Calculated properties

Formula; Space group; Method; Remark; Result; experiment
Fe₂TiZr₃As₃; Amm2; DFT-r2SCAN; -; "density ρ 7.338 g/cc; mean nearest-neighbour distance 2.600 Å; cell length a 3.640 Å; lattice constant b 11.97 Å; c lattice constant 6.835 Å; mean Ti–neighbor distance (11 nearest neighbors) 2.856 Å"; -
aluminium tetraoxycarbide; Cmc2₁; AM05; doubtful: it includes the strain energy of another functional's geometry; heat of formation -2.20 eV/atom; formation enthalpy = -2303 kJ/mol (powder, 298.15 K, vapour pressure measurements)
InRu₃Ta₂; P4/mmm; DFT-PBEsol; -; average DOS within approximately ±0.4 eV of the Fermi level 0.767 states/eV per atom; -
Ni₅Pt₆Co; Cmmm; DFT-PBEsol; -; lowest ω_opt(Γ) (< 0 if imaginary) 83.38 cm-1; -